WZ InAs was studied in DFT-PBEsol, where its volume equals 28.2 Å^3/atom. Experiment gives InAs (F-43m) a volume of 27.79 Å³/atom (diffraction).
MgAl2SiO6 (P-3m1, No. 164) was studied in PET-OMAD-S+D3(BJ) (machine-learned potential), where its volume equals 10.0 Å^3/atom.
Hg4CdSeTe4 (R3m) was studied in PET-OMAD-S (machine-learned potential), where its volume equals 33.4 Å^3/atom.
Within PET-MAD-S 1.6 (machine-learned potential), In2TeS (Fmmm, No. 69) (under biaxial strain of -0.8% in the (001) plane) is found to have a volume of 29.7 Å^3/atom.
Within DFT-PBE, AuCu3-type YIn3 (Pm-3m, No. 221) is found to have a volume of 25.2 Å^3/atom. When it is measured, the volume is 24.33 Å³/atom (diffraction).
Within DFT-PBEsol, dyscrasite (Ag3Sb) (Pmm2, No. 25) (under biaxial strain of +1% in the (001) plane) is found to have a volume of 19.0 Å^3/atom. Experimentally, unstrained Ag3Sb (Pmm2) has a volume of 18.93 Å³/atom (diffraction).
Within DFT (LDA), Sr2InTaO6 (Fm-3m, No. 225) is found to have a volume of 13.3 Å^3/atom. In experiments on Sr2InTaO6 (Fm-3m), the volume is 13.84 Å³/atom (diffraction).
Within DFT-PBEsol, bct Sn (I4/mmm, No. 139) is found to have a volume of 26.2 Å^3/atom. When it is measured, the volume is 29.51 Å³/atom (diffraction).